Computed values

DFT (r2SCAN) run on Pd₂AuPb (space group #123) finished: bulk modulus B0 = 127 GPa
r²SCAN+rVV10 run on TiSnF₈ (space group #65) finished: bulk modulus B0 = 63 GPa
r²SCAN+rVV10 run on BaInCl (space group #166) finished: bulk modulus B0 = 34 GPa
DFT (r2SCAN) run on Ti₃Co₄Al₈ (space group #225) finished: bulk modulus B0 = 158 GPa
DFT (r2SCAN) run on K4IrO5 (space group I4) finished: bulk modulus B0 = 30 GPa
DFT (r2SCAN) run on YNi₄₈Rh₁₅ (space group #187) finished: bulk modulus B0 = 215 GPa
r²SCAN+rVV10 run on KTeO₃F (space group #14) finished: bulk modulus B0 = 33 GPa
DFT (r2SCAN) run on PbHfO₃ (space group #148) finished: bulk modulus B0 = 36 GPa; vs observed: PbHfO3 (orthorhombic perovskite, Pbam): bulk modulus 142 GPa
r²SCAN+U run on CaVO(PO4) (space group C2/c) finished: bulk modulus B0 = 122 GPa
DFT (r2SCAN) run on Ca₆Y₄CoNi₁₅GaSi₃ (space group #2) finished: bulk modulus B0 = 103 GPa
r²SCAN+rVV10 run on Ag₃Al₂V₃O₁₂ (space group #230) finished: bulk modulus B0 = 128 GPa
DFT (r2SCAN) run on Fe7Rh2Al (space group P4/mmm) finished: bulk modulus B0 = 193 GPa
DFT (r2SCAN) run on ordered LiGa₀.₂₅Al₀.₇₅O₂ (space group #166) finished: bulk modulus B0 = 152 GPa
DFT (r2SCAN) run on Ti₂PSe₂ (space group #164) finished: bulk modulus B0 = 39 GPa
DFT (r2SCAN) run on AlF₃ (space group #1) finished: bulk modulus B0 = 47 GPa; vs observed: AlF3 (R-3c): bulk modulus 53.06 GPa (powder, 295 K, diamond-anvil X-ray diffraction)
DFT (r2SCAN) run on Co₃WN₄ (space group #31) finished: bulk modulus B0 = 145 GPa